Simulation summary

At the HSE06 level, NbSeBr [C2/m, monoclinic] shows a calculated least direct gap of 1.03 eV.
At the HSE06 level, SnP7 [R-3, rhombohedral] shows a calculated least direct gap of 2.30 eV.
At the HSE06 level, BaBiF6 [P1, triclinic] shows a calculated least direct gap of 2.89 eV.
According to r2SCAN, monoclinic SiAs has a calculated least direct gap of 1.61 eV. In experiments on it, the band gap is 1.45 eV (powder, diffuse reflectance).
At the HSE06 level, BaZrSe3 [P-1, triclinic] shows a calculated least direct gap of 2.61 eV.
At the r2SCAN level, Cs2AuSn [P-4m2, tetragonal] shows a calculated least direct gap of 1.34 eV.
According to HSE06, TlThF5 [Cmcm, orthorhombic] has a calculated least direct gap of 6.31 eV.
At the r2SCAN+U level, K3V5O14 [P31m, trigonal] shows a calculated least direct gap of 2.56 eV.
According to r2SCAN+U, Cs2MgMnF6 [R-3m] has a calculated least direct gap of 5.21 eV.
According to HSE06, Cs2Pa(O2)F5 [C2/c, monoclinic] has a calculated least direct gap of 4.60 eV.
At the r2SCAN+U level, K4Mn3F11 [Pm, monoclinic] shows a calculated least direct gap of 1.87 eV.
According to r2SCAN+rVV10, NIO3 [Pnma, orthorhombic] has a calculated least direct gap of 1.83 eV.
At the HSE06 level, Sr2Re6S11 [R-3c] shows a calculated least direct gap of 2.23 eV.
At the HSE06 level, Pb4SbF11 [I4, tetragonal] shows a calculated least direct gap of 5.80 eV.
At the HSE06 level, RbLaF4 [I41/amd] shows a calculated least direct gap of 9.02 eV.
According to HSE06, Cu3VO4 [C2/c, monoclinic] has a calculated least direct gap of 1.58 eV. When Cu3VO4 (I-42m) is measured, the optical gap is 1.17 eV (roughly, at an unstated temperature, by diffuse reflectance, on a powder).
According to r2SCAN, LiScSiO4 [C2/m, monoclinic] has a calculated least direct gap of 3.55 eV.
At the r2SCAN+U level, Sr2FeHfO6 [R-3] shows a calculated least direct gap of 0.66 eV.
At the r2SCAN+U level, FeO(OH) [Pca21, orthorhombic] shows a calculated least direct gap of 2.66 eV.
At the r2SCAN+U level, Co2MnO4 [Imma, orthorhombic] shows a calculated least direct gap of 0.39 eV.
At the HSE06 level, Cs2CoTlH6 [Fm-3m, cubic] shows a calculated least direct gap of 2.98 eV.
At the r2SCAN+rVV10 level, CsMn2PSe [I4mm] shows a calculated least direct gap of 1.15 eV.
According to r2SCANh, TiBO3 [C2/c, monoclinic] has a calculated least direct gap of 1.87 eV and a density of 3.78 g/cm³.
According to r2SCAN, EuSi(PO4)2 [C2/m, monoclinic] has a calculated least direct gap of 1.44 eV.